Crystal & Space group & Case & Method & Remark & Result & experimental value \\
\hline
trigonal ordered SnSe$_{1.2}$Te$_{0.8}$ & #156 & - & SevenNet-0 (machine-learned potential) & doubtful: it includes the strain energy of another functional's geometry & enthalpy of formation -0.27 eV/atom & - \\
rhombohedral ordered PbSe$_{0.5}$Te$_{0.5}$ & #166 & - & r²SCAN & doubtful: it includes the strain energy of another functional's geometry & enthalpy of formation -0.58 eV/atom & - \\
hexagonal Bi$_2$In$_3$K$_3$ & #187 & - & GGA-PBEsol & doubtful: the k-mesh, or the interpolation on it, may be too coarse & average volume per atom 36.5 Å^3/atom & - \\
B2 MnPd & - & - & GGA-PBE & - & average volume per atom 15.0 Å^3/atom & volume 15.63 Å³/atom (diffraction) \\
trigonal ordered Cd$_{0.25}$Zn$_{0.75}$S & #156 & +2.4% uniaxial strain along [0001] & GGA-PBE & - & theoretical electronic band gap 1.37 eV & Cd0.25Zn0.75S (alloy, P63mc): band gap 3.2 eV (film, optical absorption) \\
Cd2Sn2AsP3 & Pc & - & r²SCAN & - & average volume per atom 26.3 Å^3/atom & - \\
tetragonal Ni$_3$Pt$_4$Pd & #99 & - & PET-OMat-S (machine-learned potential) & - & single-crystal elastic constant C44 96.87 GPa; ν$_{VRH}$ 0.346; polycrystalline longitudinal sound velocity 4.417 km s⁻¹; isotropic aggregate V$_S$ 2.142 km s⁻¹; Debye temperature Θ$_D$ from the average sound velocity 298.3 K & - \\
β-AlLi & #227 & +3% uniaxial strain along [001], other dimensions held & GGA-PBE & - & average DOS within approximately ±0.2 eV of the Fermi level 0.177 states/eV per atom; Fermi velocity averaged over the Fermi surface 5.854 10⁵ m/s; energy relative to the unstrained structure 2.691 meV per atom; uniaxial stress (+ tensile, − compressive) 1.781 GPa & - \\